Crystal	Space group	Case	Theory	Remark	Result	expt.
monoclinic TaNb2CN2	C2	biaxial ε_∥ = +3.6%, (100) plane	GGA-PBEsol	doubtful: the k-mesh, or the interpolation on it, may be too coarse	DOS within ~0.2 eV of E_F 0.436 states/eV per atom	-
orthorhombic MgInAlO4	Imma	uniaxial strain ∥ [001]: -1%	BLYP	-	calculated lowest direct bandgap 2.370 eV	-
tetragonal YLuAl4C4	P4/m	-	PET-MAD-S 1.6 (machine-learned potential)	-	second-order elastic constant C11 -2010 GPa; second-order elastic constant C12 2500 GPa; second-order elastic constant C13 2.55 GPa; second-order elastic constant C33 106.4 GPa; second-order elastic constant C44 9.04 GPa	-
β-Si3N4	P63/m	-0.5% uniaxial strain along [0001]	PBE0@PBE	-	calculated energy gap 6.53 eV	unstrained Si3N4 (amorphous): band gap 5.0 eV (approximate value)
trigonal HfTe2	P-3m1	-	rev-vdW-DF2	-	calculated energy gap 0.00 eV	-
cubic CuSO4	F-43m	-	GGA-PBE	-	D_calc 2.143 g/cm^3; average nearest-neighbor distance ⟨d_NN⟩ 1.560 Å; lattice parameter a 7.909 Å; average of the 4 shortest interatomic distances from the Cu site 1.942 Å	CuSO4 (chalcocyanite, Pnma): density 3.902 g/cm³ (synthetic, from X-ray cell)
SiC	Pmma	-	GGA-PBEsol	-	volume per atom 10.6 Å^3/atom	SiC (R3m): volume 10.35 Å³/atom (diffraction)
monoclinic RuP4	-	-	HSE	-	calculated energy gap 1.56 eV	band gap 0.38 eV (r, CdP4 type, powder, 300 to 500 K, thermal gap, twice the resistivity activation energy, resistivity vs temperature)
cubic AgCuNiSn	F-43m	-	LAK	-	calculated energy gap 0.00 eV	-
hexagonal CrNb3S6	P6_322	magnetic ordering: ferromagnetic	DFT-LDA	-	DOS within ~0.4 eV of E_F 0.584 states/eV per atom; maximum atom-resolved spin moment 0.000 Bohr magnetons	-
B1 LiF	-	P = 10 GPa	PET-OMat-S (machine-learned potential)	-	volume per atom 7.4 Å^3/atom	LiF (Fm-3m) at ambient pressure: volume 8.17 Å³/atom (diffraction)
hexagonal ordered Ta0.5Nb0.5C	P-6m2	-	DFT-LDA	-	DOS within ~0.2 eV of E_F 0.454 states/eV per atom; mean carrier speed at the Fermi energy 5.882 10⁵ m/s	-